DFT results

trigonal Al₂InN₃ in P3m1, mercury-for-aluminum substitution (HgAl) (site 1 of 4), 1/12 substitution / PBEsol / substitution energy E_sub 6.27 eV
tetragonal SnRh₂V in I4/mmm / PBEsol / formation enthalpy -0.43 eV atom⁻¹
orthorhombic Ti₇Hf₂(0 1 0) surface in Amm2, thickness t = 13.6 Å / LDA / E_surf 2.34 J m⁻²
monoclinic Al₂Ga₂InSb₅ in Cm, tellurium-for-antimony substitution (TeSb) (next to 1 Al and 3 In), 1/15 substitution / PBE / calculated occupied-unoccupied gap 0.000 eV
orthorhombic Al₂Ni(0 0 1) surface in Immm, thickness t = 16.0 Å / PBE / average nearest-neighbor distance ⟨dNN⟩ 2.558 Å / vertical distance between the film's topmost and bottommost nuclei 14.77 Å / minimum distance between any two atoms 2.539 Å
hexagonal WNbS₂Te₂ in P6̄m2, rhenium-for-tungsten substitution (ReW), 1/4 substitution / optB88-vdW (remark: doubtful: the cells may differ in a second way, such as a distortion that only some of them made, so their differences needn't come from the stated change) / DOS near EF (about ±0.4 eV) 0.608 states/eV per atom
trigonal Al₃Ni₂Co(101̄0) surface in P3̄m1, thickness t = 10.5 Å / PET-MAD-S 1.6 (machine-learned potential) / E_surf 2.23 J m⁻²
hexagonal ordered W₀.₅Mo₀.₅Te₂ in P6̄m2, neutral tellurium self-interstitial (Teᵢ), (0001) biaxial strain ε = -1.5%, 24-atom cell, relative to the pure elements / PET-OMAD-S (machine-learned potential) (remark: doubtful: it includes the strain energy of another functional's geometry) / E_form 3.10 eV
ScNbO4 in Pmn21, (100) surface, 8.5 Å film / PBE / ionization energy 5.77 eV
In2AlGaO6 in R3 / PBE (remark: doubtful: it includes the strain energy of another functional's geometry) / formation enthalpy -1.91 eV atom⁻¹
trigonal Nb₂C in P3̄m1, nitrogen-for-carbon substitution (NC), 11.1% N doping, -1% biaxial strain in the (0001) plane / PBEsol / cell length a 3.079 Å / lattice parameter c 4.965 Å / average of the 6 shortest interatomic distances from the doping site 2.161 Å / change in average atomic volume -0.243 %
monoclinic Nb₂Si₃C₅ in Cm, neutral vacancy on the silicon sublattice (VSi) (site 1 of 2), 30 atoms/cell / r2SCAN / mean radial displacement of the defect's first coordination shell (positive outward) 0.336 Å / maximum change in position of a host atom 0.440 Å
orthorhombic SnZrSe₄(1 1 0) surface in Imma, thickness t = 8.2 Å / PBE / average nearest-neighbor distance ⟨dNN⟩ 2.603 Å / vertical distance between the film's topmost and bottommost nuclei 6.383 Å / minimum distance between any two atoms 2.559 Å
C14 Al₂Hf, scandium-for-hafnium substitution (ScHf), 1/12 substitution / r2SCAN / DOS near EF (about ±0.4 eV) 0.336 states/eV per atom
Mg2ZnO3 in P2/m, In substituting for Zn, 12.5% In / LDA / cell length a 5.170 Å / unit-cell edge length b 2.987 Å / lattice parameter c 7.315 Å / average of the 6 shortest interatomic distances from the doping site 2.175 Å / change in average atomic volume 2.819 %
cubic BiFeTa in F4̄3m / rSCAN / calculated electronic band gap 1.17 eV
GaAlPAs in R3m, Si substituting for Ga, 1 in 7 / PBEsol / calculated maximum bandgap in the neighbourhood of the Fermi energy 1.194 eV / calculated occupied-unoccupied gap 0.000 eV
orthorhombic NbVN₂(1 1 0) surface in Cmc2₁, thickness t = 3.9 Å / PBEsol / E_surf 3.02 J m⁻²
InGaSe2 in P4/mmm, neutral In vacancy, 32-atom cell / PBEsol / mean radial displacement of the defect's first coordination shell (positive outward) 0.034 Å / maximum change in position of a host atom 0.054 Å
CsLiAu2S2 in C2/m / PBE / orientationally averaged effective hole mass (harmonic average) 1.087 m_0
tetragonal AlGa₂P₃ in I4̄m2 / r2SCAN (remark: doubtful: it includes the strain energy of another functional's geometry) / formation enthalpy -0.59 eV atom⁻¹
Sn₂MgGeO₄, sheet / r2SCAN (remark: doubtful) / E_vac − E_CBM 2.74 eV
tetragonal FeNi₃ in I4/mmm, platinum-for-iron substitution (PtFe), 1/8 substitution / SevenNet-0 (machine-learned potential) / substitution energy E_sub 0.41 eV
r-BN in R3m, sheet, 3 monolayers / LDA (VWN) / calculated Eg^dir 4.227 eV [measured: BN (hexagonal (layered), P63/mmc): smallest direct gap 6.42 eV (film, 300 K, photocurrent excitation spectroscopy)]
orthorhombic Si₂N₂O(1 1 0) surface in Cmc2₁, thickness t = 18.9 Å / HSE06@PBE / ionization energy 7.71 eV
GeBiSbTe4 in R3m, sheet, 2 layers / vdW-DF-cx (remark: doubtful) / ionization energy 5.22 eV
monoclinic CoRuSi₂(1 0 0) surface in P2₁, thickness t = 9.1 Å / PBE (remark: doubtful: it includes the strain energy of another functional's geometry) / E_surf 2.31 J m⁻²
orthorhombic Cu₂AgPt in Pmm2 / r2SCAN / formation enthalpy -0.02 eV atom⁻¹
rhombohedral AlYN₂ in R3̄m, mercury-for-yttrium substitution (HgY), 1/7 substitution / r2SCAN / cell length a 3.173 Å / lattice parameter c 15.60 Å / average of the 6 shortest interatomic distances from the doping site 2.408 Å / change in average atomic volume -0.612 %
cubic LaB₁₂(0 0 1) surface in Fm3̄m, thickness t = 11.4 Å / r2SCAN / vacuum work function 4.83 eV
ZrTe5, neutral Te vacancy (next to 1 Te and 2 Zr) in a sheet, 36-atom cell / PBEsol (remark: doubtful: the k-points may have missed a band edge, or a crossing of bands) / ionization energy 4.62 eV
Ga2AlN2As in P3m1, Sn substituting for Al, 1 in 4 / PBE (remark: doubtful: it includes the strain energy of another functional's geometry) / substitution energy E_sub 3.19 eV